DFT results

[LDA] perovskite CaMnO3 in No. 62 (remark: not the ground state): E_f = -2.66 eV atom⁻¹; vs lab value: formation enthalpy = -1238 kJ/mol (powder)